First-principles data

- CsRbK2Pt2Te4 (space group #5), -0.5% (010) biaxial strain: hybrid DFT (HSE06) lattice constant a 9.078 Å, lattice constant b 10.78 Å, lattice constant c 7.993 Å, density 5.664 g/cm³, mean distance to the nearest neighbour 3.039 Å, shortest distance from Pt to its first shell of neighbours 2.640 Å
- BaSnO3 (space group #148), under an applied pressure of 10 GPa: hybrid DFT (HSE06) lattice constant a 5.585 Å, lattice constant c 16.45 Å, density 6.815 g/cm³, mean distance to the nearest neighbour 2.130 Å, shortest distance from Ba to its first shell of neighbours 2.502 Å, longest distance from Ba to its first shell of neighbours 2.731 Å [experimental value: BaSnO3 (cubic, Pm-3m) at ambient pressure: density = 7.24 g/cm³ (298 K)]
- Sc8Te3Se9 (space group C2), +1.5% biaxial strain in the (010) plane: hybrid DFT (HSE06) lattice constant a 11.28 Å, lattice constant b 7.792 Å, lattice constant c 13.13 Å, density 4.611 g/cm³, mean distance to the nearest neighbour 2.715 Å, shortest distance from Te to its first shell of neighbours 2.862 Å
- ZrTi2MoN4 (space group #160), -1% (0001) biaxial strain: DFT (r2SCAN) lattice constant a 3.044 Å, lattice constant c 30.46 Å, density 6.908 g/cm³, mean distance to the nearest neighbour 2.143 Å, shortest distance from Zr to its first shell of neighbours 2.234 Å, longest distance from Zr to its first shell of neighbours 2.240 Å
- LiFeBr2I2 (space group C2), +1.5% biaxial strain in the (001) plane: hybrid DFT (HSE06) lattice constant a 9.271 Å, lattice constant b 11.38 Å, lattice constant c 6.389 Å, density 3.279 g/cm³, mean distance to the nearest neighbour 2.457 Å, shortest distance from I to its first shell of neighbours 2.552 Å
- CoNi5 (space group #10), +1.5% (100) biaxial strain: DFT (PBEsol) lattice constant a 4.200 Å, lattice constant b 2.477 Å, lattice constant c 6.093 Å, density 9.233 g/cm³, mean distance to the nearest neighbour 2.435 Å, shortest distance from Co to its first shell of neighbours 2.438 Å
- NpSi3 (space group #123): DFT (PBEsol) lattice constant a 3.975 Å, lattice constant c 3.923 Å, density 8.609 g/cm³, mean distance to the nearest neighbour 2.792 Å, shortest distance from Np to its first shell of neighbours 2.792 Å, longest distance from Np to its first shell of neighbours 2.811 Å
- Hf4ZrSnN8 (space group #38): DFT (r2SCAN) lattice constant a 10.52 Å, lattice constant b 3.101 Å, lattice constant c 10.31 Å, density 10.23 g/cm³, mean distance to the nearest neighbour 2.149 Å, shortest distance from Sn to its first shell of neighbours 2.145 Å
- La2Ni2SnSiAs2 (space group #99), +0.5% (001) biaxial strain: DFT (r2SCAN) lattice constant a 4.229 Å, lattice constant c 9.752 Å, density 6.586 g/cm³, mean distance to the nearest neighbour 2.578 Å, shortest distance from Sn to its first shell of neighbours 2.506 Å, longest distance from Sn to its first shell of neighbours 2.631 Å
- BaGa2Se2Te2 (space group #66): DFT (PBEsol) lattice constant a 6.511 Å, lattice constant b 11.76 Å, lattice constant c 11.48 Å, density 5.212 g/cm³, mean distance to the nearest neighbour 2.626 Å
- Ti5Pb3 (space group #193), uniaxial [0001] strain of +1.2%: DFT (r2SCAN) lattice constant a 8.157 Å, lattice constant c 5.594 Å, density 8.871 g/cm³, mean distance to the nearest neighbour 2.786 Å, shortest distance from Pb to its first shell of neighbours 2.782 Å, longest distance from Pb to its first shell of neighbours 3.326 Å
- 1T-PtSe2, +2.25% (0001) biaxial strain: r2SCAN+D3(BJ) lattice constant a 3.817 Å, lattice constant c 4.954 Å, density 9.378 g/cm³, mean distance to the nearest neighbour 2.534 Å, shortest distance from Se to its first shell of neighbours 2.534 Å, longest distance from Se to its first shell of neighbours 2.534 Å [experimental value: unstrained PtSe2 (Cd(OH)2 type, P-3m1): a = 3.728, c = 5.081 Å (293 K, X-ray powder diffraction); unstrained PtSe2 (P-3m1): density = 9.53 g/cm³]
- FeNi6Ge (space group P4/mmm), +0.8% uniaxial strain along [001]: DFT (PBEsol) lattice constant a 3.504 Å, lattice constant c 7.055 Å, density 9.216 g/cm³, mean distance to the nearest neighbour 2.467 Å, shortest distance from Ge to its first shell of neighbours 2.478 Å, longest distance from Ge to its first shell of neighbours 2.508 Å
- Ba3SiBr2 (space group #71): DFT (r2SCAN) lattice constant a 4.856 Å, lattice constant b 6.702 Å, lattice constant c 14.54 Å, density 4.210 g/cm³, mean distance to the nearest neighbour 3.304 Å
- AgHgSI (space group Pmma), +0.8% biaxial strain in the (001) plane: DFT (r2SCAN) lattice constant a 10.38 Å, lattice constant b 4.692 Å, lattice constant c 9.856 Å, density 6.468 g/cm³, mean distance to the nearest neighbour 2.586 Å, shortest distance from S to its first shell of neighbours 2.399 Å [experimental value: AgHgSI (Pmma): a = 10.159, b = 4.648, c = 9.849 Å (on the paper's own axes); unstrained AgHgSI (high-temperature orthorhombic): density = 6.67 g/cm³ (directly measured density)]
- Cd4SnTe5 (space group #44): DFT (r2SCAN) lattice constant a 4.638 Å, lattice constant b 24.29 Å, lattice constant c 6.611 Å, density 5.380 g/cm³, mean distance to the nearest neighbour 2.861 Å
- Fe7Ni3 (space group #12), uniaxial [001] strain of +2%: DFT (PBEsol) lattice constant a 12.94 Å, lattice constant b 3.369 Å, lattice constant c 5.097 Å, density 8.635 g/cm³, mean distance to the nearest neighbour 2.441 Å, shortest distance from Ni to its first shell of neighbours 2.441 Å
- NiPt3O8 (space group #164), +1.5% (0001) biaxial strain: r2SCAN+rVV10 lattice constant a 6.187 Å, lattice constant c 4.028 Å, density 9.601 g/cm³, mean distance to the nearest neighbour 1.970 Å, shortest distance from Ni to its first shell of neighbours 1.930 Å, longest distance from Ni to its first shell of neighbours 1.930 Å
- Ni2AgCu5 (space group #12), uniaxial [001] strain of +2%: DFT (r2SCAN) lattice constant a 16.74 Å, lattice constant b 2.560 Å, lattice constant c 4.504 Å, density 9.382 g/cm³, mean distance to the nearest neighbour 2.495 Å, shortest distance from Cu to its first shell of neighbours 2.464 Å
- Ca2B2SiO7 (space group #113): DFT (r2SCAN) lattice constant a 7.114 Å, lattice constant c 4.818 Å, density 3.294 g/cm³, mean distance to the nearest neighbour 1.637 Å [experimental value: a = 7.125, c = 4.818 Å (diffraction)]
- Zr2TaS6 (space group #12): r2SCAN+rVV10 lattice constant a 13.32 Å, lattice constant b 3.552 Å, lattice constant c 8.529 Å, density 4.755 g/cm³, mean distance to the nearest neighbour 2.503 Å, β of the conventional cell 105.9 °
- C4H9NO4Se (space group #7): r2SCAN+D3(BJ) lattice constant a 7.121 Å, lattice constant b 4.848 Å, lattice constant c 12.03 Å, density 1.935 g/cm³, mean distance to the nearest neighbour 1.153 Å, β of the conventional cell 117.7 °
- BiZnPTe (space group R-3m), -1% biaxial strain in the (0001) plane: HSE06+D3 lattice constant a 4.089 Å, lattice constant c 42.04 Å, density 7.087 g/cm³, mean distance to the nearest neighbour 2.719 Å, shortest distance from Bi to its first shell of neighbours 2.978 Å, longest distance from Bi to its first shell of neighbours 3.060 Å
- CuInSn (space group #131): DFT (r2SCAN) lattice constant a 4.490 Å, lattice constant c 6.367 Å, density 7.688 g/cm³, mean distance to the nearest neighbour 2.752 Å
- OsBi6O12 (space group R-3), at 4 GPa: DFT (r2SCAN) lattice constant a 10.18 Å, lattice constant c 9.239 Å, density 9.830 g/cm³, mean distance to the nearest neighbour 2.094 Å, shortest distance from Os to its first shell of neighbours 1.938 Å, longest distance from Os to its first shell of neighbours 1.938 Å
- Pb5HgSe6 (space group C2/m), +0.75% biaxial strain in the (001) plane: hybrid DFT (HSE06) lattice constant a 7.548 Å, lattice constant b 12.96 Å, lattice constant c 7.488 Å, density 8.261 g/cm³, mean distance to the nearest neighbour 2.959 Å, shortest distance from Pb to its first shell of neighbours 2.986 Å
- CoAuCu2In8 (space group #139): DFT (r2SCAN) (remark: doubtful: the k-mesh, or the interpolation on it, may be too coarse) lattice constant a 6.380 Å, lattice constant c 12.46 Å
- Ti2Sn3S5Se5 (space group #8), +1.5% (001) biaxial strain: r2SCAN+D3(BJ) lattice constant a 32.21 Å, lattice constant b 3.699 Å, lattice constant c 5.959 Å, density 4.710 g/cm³, mean distance to the nearest neighbour 2.538 Å, shortest distance from Ti to its first shell of neighbours 2.335 Å
- WGeO4 (space group Pnna), +2% biaxial strain in the (001) plane: DFT (r2SCAN) lattice constant a 5.657 Å, lattice constant b 11.65 Å, lattice constant c 4.920 Å, density 6.566 g/cm³, mean distance to the nearest neighbour 1.868 Å, shortest distance from W to its first shell of neighbours 1.805 Å
- TaNb10 (space group #12), +1% (001) biaxial strain: DFT (r2SCAN) lattice constant a 16.98 Å, lattice constant b 3.329 Å, lattice constant c 7.250 Å, density 9.274 g/cm³, mean distance to the nearest neighbour 2.827 Å, shortest distance from Nb to its first shell of neighbours 2.818 Å
- NbW3Mo (space group #42), under an applied pressure of 6 GPa: DFT (r2SCAN) lattice constant a 3.163 Å, lattice constant b 4.477 Å, lattice constant c 22.47 Å, density 15.45 g/cm³, mean distance to the nearest neighbour 2.719 Å, shortest distance from Mo to its first shell of neighbours 2.709 Å
- Y4In2O (space group P21/m): DFT (r2SCAN) lattice constant a 6.362 Å, lattice constant b 6.859 Å, lattice constant c 9.061 Å, density 5.393 g/cm³, mean distance to the nearest neighbour 2.474 Å, β of the conventional cell 110.5 °